DFT results

With DFT (PBEsol), we obtain for monoclinic Ba1 Br1 Cl1 H1 [Pm] ((001) biaxial strain, ε = +0.5%) a lowest optical phonon at the zone centre (negative if imaginary) of 45.13 cm⁻¹, a mean electronic relative permittivity of 3.314 and a long-wavelength refractive index (mean over directions) of 1.820.
With DFT (r2SCAN), we obtain for tetragonal Co3 Cu1 Ni2 [P4/mmm] (fixed PtNi₂Co₃ cell) a lowest optical phonon at the zone centre (negative if imaginary) of 95.49 cm⁻¹.
With hybrid DFT (HSE06), we obtain for tetragonal Ba2 O1 P2 Sr2 [I4/mmm] (+2% (001) biaxial strain, out-of-plane dimension fixed) a lowest optical phonon at the zone centre (negative if imaginary) of 46.43 cm⁻¹.
With DFT (PBEsol), we obtain for tetragonal Al2 In1 N3 [I4̄m2] a lowest optical phonon at the zone centre (negative if imaginary) of 156.6 cm⁻¹, a mean lattice thermal conductivity at 300 K of 89.86 W/(m K), a lattice thermal conductivity across the c axis at 300 K of 109.5 W/(m K) and a mean lattice thermal conductivity at 300 K with a single isotope of each element of 90.44 W/(m K).
With PET-MAD-S 1.6 (machine-learned potential), we obtain for LaYGeSe [R3m] a lowest optical phonon at the zone centre (negative if imaginary) of 100.6 cm⁻¹.
With PET-MAD-S 1.6 (machine-learned potential), we obtain for orthorhombic Ca2 Ga1 Pt2 [Immm] a lowest optical phonon at the zone centre (negative if imaginary) of 89.73 cm⁻¹.
Calculations on NiAs-type niobium(II) sulfide [P6₃/mmc] (under uniaxial strain of +1% in the [11̄00] direction) with MACE-MPA-0 (machine-learned potential) yield a lowest optical phonon at the zone centre (negative if imaginary) of 124.9 cm⁻¹.
Calculations on orthorhombic CuSbTe₂ (copper antimony ditelluride) [Pnma] with DFT (PBEsol) yield a lowest optical phonon at the zone centre (negative if imaginary) of 18.67 cm⁻¹.
Calculations on HfRuIrAl [F-43m] (-1% uniaxial strain along [111]) with MACE-MPA-0 (machine-learned potential) yield a lowest optical phonon at the zone centre (negative if imaginary) of 159.0 cm⁻¹.
With DFT (PBEsol), we obtain for hexagonal O2 P1 Se1 Ti4 [P6̄m2] a lowest optical phonon at the zone centre (negative if imaginary) of 130.3 cm⁻¹.
With DFT (PBEsol), we obtain for stannite Ag₂ZnSiS₄ a lowest optical phonon at the zone centre (negative if imaginary) of 50.23 cm⁻¹.
With DFT (PBEsol), we obtain for monoclinic ordered In₀.₅Ga₀.₂₅Al₀.₂₅P [Cm] ((100) biaxial strain, ε = -2.4%) a lowest optical phonon at the zone centre (negative if imaginary) of 54.78 cm⁻¹.
With rVV10, we obtain for monoclinic Mo1 S6 W2 [Cm] ((001) biaxial strain, ε = +2.4%) a lowest optical phonon at the zone centre (negative if imaginary) of 104.8 cm⁻¹.
With PET-OMat-S+D3(BJ) (machine-learned potential), we obtain for triclinic Br2 Cl1 Y1 [P1] a lowest optical phonon at the zone centre (negative if imaginary) of 43.31 cm⁻¹.
Calculations on tetragonal F1 O4 Rb3 [I4/mmm] with SevenNet-l3i5 (machine-learned potential) yield a lowest optical phonon at the zone centre (negative if imaginary) of 40.66 cm⁻¹.
With DFT (PBEsol), we obtain for tetragonal Cd1 In5 [P4/mmm] a lowest optical phonon at the zone centre (negative if imaginary) of 26.28 cm⁻¹.
Calculations on NaBC [P63/mmc] (+1.5% biaxial strain in the (0001) plane) with DFT (r2SCAN) yield a lowest optical phonon at the zone centre (negative if imaginary) of 160.4 cm⁻¹, a mean electronic relative permittivity of 7.915 and a long-wavelength refractive index (mean over directions) of 2.813.
With DFT (LDA), we obtain for orthorhombic Hg1 Pb2 S1 Te2 [Imm2] a lowest optical phonon at the zone centre (negative if imaginary) of -30.86 cm⁻¹.
With hybrid DFT (HSE06), we obtain for orthorhombic Hf2 Sn1 [Cmmm] ((100) biaxial strain, ε = +1%) a lowest optical phonon at the zone centre (negative if imaginary) of 84.80 cm⁻¹.
With DFT (PBEsol), we obtain for trigonal C1 Ge3 Si3 Sn1 [P3m1] a lowest optical phonon at the zone centre (negative if imaginary) of 56.80 cm⁻¹.
Calculations on orthorhombic Cu5 Nb1 [Cmmm] with DFT (PBEsol) yield a lowest optical phonon at the zone centre (negative if imaginary) of -46.34 cm⁻¹.
With EAM (force field), we obtain for purple plague (gold dialuminide) a lowest optical phonon at the zone centre (negative if imaginary) of 166.5 cm⁻¹.
Calculations on L12 Ni3Ge [Pm-3m] (+0.8% uniaxial strain along [111]) with DFT (LDA) yield a lowest optical phonon at the zone centre (negative if imaginary) of 168.7 cm⁻¹.
With PBEsol0, we obtain for trigonal Cs1 I3 Na2 [P3̄m1] a lowest optical phonon at the zone centre (negative if imaginary) of 38.37 cm⁻¹.
With DFT (r2SCAN), we obtain for orthorhombic ordered In₀.₄Ga₀.₄Al₀.₂P [Imm2] a lowest optical phonon at the zone centre (negative if imaginary) of 64.39 cm⁻¹.
Calculations on Zn2STe [P3m1] (+2.4% biaxial strain in the (11-20) plane) with Stillinger-Weber (force field) yield a lowest optical phonon at the zone centre (negative if imaginary) of 28.54 cm⁻¹.
With DFT (PBEsol), we obtain for orthorhombic N4 Nb1 V2 Zr1 [Pmm2] a lowest optical phonon at the zone centre (negative if imaginary) of 185.3 cm⁻¹, an electron-phonon coupling constant λ of 0.369 and an electrons' mean free path at 300 K of 4.310 nm.
Calculations on wolframite-type magnesium molybdate (at 2 gigapascals) with r2SCAN+D3(BJ) yield a lowest optical phonon at the zone centre (negative if imaginary) of 119.8 cm⁻¹, a mean electronic relative permittivity of 4.534 and a long-wavelength refractive index (mean over directions) of 2.129. In the lab, MgMoO4 (C2/m) at ambient pressure shows a refractive index of 1.84 (powder, at 589 nm, greatest principal value, grain immersion in white light).
With PBEsol+D3, we obtain for KLiCu2Br4 [I222] (-0.5% uniaxial strain along [010]) a lowest optical phonon at the zone centre (negative if imaginary) of 19.22 cm⁻¹.
With DFT (r2SCAN), we obtain for rhombohedral ordered Mg₀.₂₅Cd₀.₂₅Zn₀.₅S [R3m] (under uniaxial strain of -3.6% in the [112̄0] direction) a lowest optical phonon at the zone centre (negative if imaginary) of 39.47 cm⁻¹, a mean electronic relative permittivity of 5.023 and a long-wavelength refractive index (mean over directions) of 2.241.
With MACE-MPA-0 (machine-learned potential), we obtain for tetragonal Au1 Ga1 Te2 [I4̄2d] (under uniaxial strain of +2.4% in the [110] direction) a lowest optical phonon at the zone centre (negative if imaginary) of 23.94 cm⁻¹.
Calculations on hexagonal Ga1 La1 Ni1 [P6̄m2] with MACE-MPA-0 (machine-learned potential) yield a lowest optical phonon at the zone centre (negative if imaginary) of 100.8 cm⁻¹.